Crystal  Symmetry  System  Method  Remark  Highest zone-center phonon [cm-1]  expt.
sodium gold aluminum fluoride NaAu2AlF6  R-3  same cell size and shape as NaAg2AlF6  PBEsol  without LO-TO splitting  549  -
strontium hafnium telluride Sr2HfTe4  Pbam  -  SevenNet-l3i5+D3(BJ) (machine-learned potential)  without LO-TO splitting  151  -
manganese iron molybdenum oxide Mn2FeMoO6  R3  -  MACE-MPA-0 (machine-learned potential)  doubtful: it relaxed to a cell whose proportions differ from the given one's by over 8%; without LO-TO splitting  557  -
Mg-Au-Cu compound MgAuCu2  I-4m2  -  PBEsol  without LO-TO splitting  292  -
epsilon-InSe  -  -  MACE-MPA-0+D3(BJ) (machine-learned potential)  without LO-TO splitting  223  highest zone-centre phonon = 226 cm⁻¹ (Raman scattering)
CsRbHCl  R3m  +1.6% biaxial strain in the (0001) plane, other dimensions held  PET-OMat-S (machine-learned potential)  without LO-TO splitting  462  -
francium barium chloride Fr2BaCl4  I4/mmm  -  HISS  without LO-TO splitting  225  -
MgMnCo2  P4/mmm  -  HSE06  doubtful: it relaxed to a cell whose proportions differ from the given one's by over 8%; without LO-TO splitting  247  -